Computed values

formula  space group  case  functional  remark  result  lab value
diaspore (AlHO₂)  -  -  r²SCANh  -  a 9.388 Å; cell parameter along the b axis 2.836 Å; cell length c 4.393 Å  a = 9.421, b = 2.845, c = 4.401 Å (diffraction, on the paper's own axes)
double perovskite NbO₆Sr₂Yb  -  -  r²SCAN+rVV10  -  average volume per atom 13.7 Å3/atom  volume 13.83 Å³/atom (295 K, diffraction)
BIBO (B₃BiO₆)  -  -  PBE, Reuss's bound, as under hydrostatic pressure  it relaxed far from the starting structure  compression modulus 30 GPa  bulk modulus 38 GPa (high-pressure powder XRD)
AgBiCl₆Cs₂ double perovskite  -  -  SCAN  -  isotropic modulus of rigidity 11.5 GPa; polycrystalline Young's modulus E 30.6 GPa; ν_iso 0.328; C11 50.2 GPa; C12 19.5 GPa; C13 19.5 GPa  C11 42.8 GPa (single crystal, 293 K, Brillouin light scattering), C12 21.2 GPa (single crystal, 293 K, Brillouin light scattering)
chalcopyrite CuInS₂  -  -  B3LYP  -  computed VBM–CBM gap 1.41 eV  band gap 1.5 eV (chalcopyrite)
cotunnite-type Cl₂Sn  -  -  revPBE+D3  -  average volume per atom 25.8 Å3/atom  volume 26.49 Å³/atom (diffraction)
cubic CdS  F4̄3m  -  r²SCAN0  -  a 5.859 Å  a = 5.82 Å (cubic, X-ray diffraction)
HgIn₂Se₄  I4̄  -  HSE06, corrected for spin-orbit coupling  -  computed minimum direct band gap 1.35 eV  band gap 1.45 eV
rock-salt SrSe  Fm-3m  -  vdW-DF3-opt2  without LO-TO splitting  highest phonon wavenumber at q = 0 (without LO–TO splitting) 138 cm⁻¹  zone-centre TO phonon 141 cm⁻¹
wurtzite GaN  P63mc  -  PBE+D3  -  average volume per atom 11.5 Å3/atom  volume 11.52 Å³/atom (diffraction)
O3-LiO₂V  -  -  B3LYP  -  computed minimum direct band gap 3.19 eV  -
Cs2Cd3Te4  Ibam  on the r2SCAN+rVV10 structure  G0W0@HSE06  -  computed VBM–CBM gap 3.08 eV  band gap 2.45 eV (single crystal, direct, undoped)
tausonite (O₃SrTi)  -  -  r2SCAN meta-GGA  -  compression modulus 189 GPa  bulk modulus 173.3 GPa (cubic perovskite)
gamma-Ag₂O₄W  -  -  HSE06 hybrid DFT  -  a 9.437 Å  a = 9.335 Å (powder X-ray diffraction)
Ba₂Cu₃O₇Y  Pmmm  -  rev-vdW-DF2  -  spin moment per Cu atom 0.00 μ_B  -
rock-salt ClRb  -  -  B3LYP  -  compression modulus 14 GPa  bulk modulus 16 GPa (NaCl type)
La3Se4  I-43d  -  revTPSS  -  magnetic moment per atom 0.00 μB/atom  -
Ni2Si  Pnma  -  revPBE  -  formation energy from the elements -0.52 eV per atom  formation enthalpy -132 kJ/mol (anti-PbCl2 type, low-temperature form, 298 K)
Heusler AlPd₂Zr  Fm3̄m  -  BEEF-vdW  -  average volume per atom 17.1 Å3/atom  -
MnO₃Si  P2₁/c  -  r²SCANh  -  spin moment per Mn atom 4.22 μ_B  -
GeLi₂O₃  Cmc2₁  -  r²SCAN+D3  -  compression modulus 80 GPa  -
Mo₄O₁₅Y₂  P2₁/c  based on the r2SCAN crystal structure  HISS  -  computed VBM–CBM gap 5.50 eV  band gap 3.5 eV (monoclinic, powder, UV-vis diffuse reflectance)
B2 TiCo  Pm-3m  -  DFT-LDA  -  compression modulus 212 GPa  bulk modulus 154 GPa
beta-Ga2O3  C2/m  -  BLYP  -  average volume per atom 11.3 Å3/atom  volume 10.44 Å³/atom (273 K, diffraction)